HfGeO4 (space group #119), (100) surface plane, 7.7 Å slab by HSE06@PBE -> E_vac − E_VBM 7.98 eV
ZrSnS4 (space group #10), nanosheet, 1-layer-thick film by revTPSS -> electron affinity 6.25 eV
BiVS4 (space group #187), Sn dopant on a Bi site (Sn_Bi), 1/4 substitution by DFT-LDA (remark: doubtful: it includes the strain energy of another functional's geometry) -> energy of substitution -1.18 eV
delafossite InCuO2 (space group R-3m) by r²SCAN -> theoretical bandgap energy 0.68 eV
WTaN2 (space group #187), neutral N self-interstitial (N_i), 36 atoms per supercell by GGA-PBE -> D(E) averaged from about 0.4 eV below to about 0.4 eV above EF 0.350 states/eV per atom
HfZrV2S3Se5, nanosheet by r²SCAN -> theoretical bandgap energy 0.00 eV
Cd3ZnTeSe3 (space group Amm2) by GGA-PBEsol -> me* 0.06 m_e
hcp Hf (space group #194) by GGA-PBE -> cell volume per atom 22.6 Å³/atom; vs measured: volume = 22.35 Å³/atom (diffraction)
K2TiF6 (space group #164), (10-10) surface plane, 14.8 Å slab by SevenNet-0 (machine-learned potential) -> specific surface energy 0.20 J/m²
Na3HF2 (space group #12), (100) surface plane, 10.0 Å slab by GGA-PBE -> E_vac − E_VBM 4.50 eV
Ge2Si3C5 (space group #160), neutral missing C atom (VC) (site 2 of 5), relative to the pure elements, supercell of 40 atoms by DFT-LDA (remark: doubtful: it includes the strain energy of another functional's geometry) -> defect formation energy 2.70 eV
Ge2HfSiN4O2 (space group #1) by SCAN (remark: doubtful: it includes the strain energy of another functional's geometry) -> enthalpy of formation -1.34 eV atom⁻¹